Computed values

Task: estimate the HSE06@PBE result for rhombohedral ordered Mg0.5Zn0.5O (R-3m).
Answer: calculated VBM–CBM gap 4.47 eV
When Mg0.5Zn0.5O (alloy, P63mc) is measured, the band gap is 4.5 eV (film).

Q: What does rev-vdW-DF2 give for a sheet of AlBCO (P3m1) (2 layers)?
A: The calculated VBM–CBM gap is 0.76 eV.

Task: estimate the HSE06@PBE result for the (10-10) surface plane of rhombohedral GaF3 (gallium trifluoride) (R-3c) (7.2 Å film).
Answer: calculated VBM–CBM gap 5.91 eV
Experimentally, bulk GaF3 (rhombohedral, R-3c) has a band gap of 9.6 eV.

Task: estimate the DFT-PBE result for the (110) surface of orthorhombic tridymite (SiO2) (C2221) (4.4 Å film).
Answer: calculated VBM–CBM gap 5.44 eV
As measured, bulk SiO2 (quartz, P3121) has a band gap of 9.0 eV (approximate).

Task: estimate the DFT-PBEsol result for a tetragonal Ge2Ni2Sr(101) slab (I4/mmm) (3.8 Å film).
Answer: calculated VBM–CBM gap 0.00 eV
Measurements on bulk Ge2Ni2Sr (ThCr2Si2 type, I4/mmm) find a band gap of 0 eV (a metal, no gap).

Task: estimate the optB88-vdW result for a cubic Mo2TaW(110) slab (Fm-3m) (9.0 Å film).
Answer: calculated VBM–CBM gap 0.00 eV

Task: estimate the HSE06@PBE result for orthorhombic GeSi2 (Imm2).
Answer: calculated VBM–CBM gap 1.09 eV

Task: estimate the AM05 result for a trigonal Al2GaP3(11-20) slab (P3m1) (7.8 Å film).
Answer: calculated VBM–CBM gap 1.31 eV

Task: estimate the DFT (LDA) result for the (111) surface of PdCd3 (Pm-3m) (9.6 Å film).
Answer: calculated VBM–CBM gap 0.00 eV

Task: estimate the DFT-PBEsol result for the (10-10) surface of wurtzite CdTe (P63mc) (8.1 Å film).
Answer: calculated VBM–CBM gap 1.41 eV
When CdTe (P63mc) is measured, the band gap is 1.47 eV (film, UV-Vis absorption).

Q: What does DFT (LDA) give for a sheet of rhombohedral Bi2GeTe4 (R-3m) (1 layer)?
A: The calculated VBM–CBM gap is 1.00 eV.
In experiments on bulk Bi2GeTe4 (R-3m), the band gap is 0.18 eV.

Q: What does DFT-PBEsol give for an orthorhombic FeNi2(110) slab (Pmmm) (4.0 Å film)?
A: The calculated VBM–CBM gap is 0.00 eV.

Q: What does HSEsol give for tetragonal CeO6SnSr2 (P4/mmm)?
A: The calculated VBM–CBM gap is 4.51 eV.

Task: estimate the HSE06@PBE result for CdZnSeTe (R3m).
Answer: calculated VBM–CBM gap 1.39 eV

Task: estimate the r2SCAN+D3(BJ) result for orthorhombic RbTeTl (Pnma).
Answer: calculated VBM–CBM gap 1.51 eV

Task: estimate the PBE+D3(BJ) result for hexagonal MoSe4Ti (P-6m2).
Answer: calculated VBM–CBM gap 0.00 eV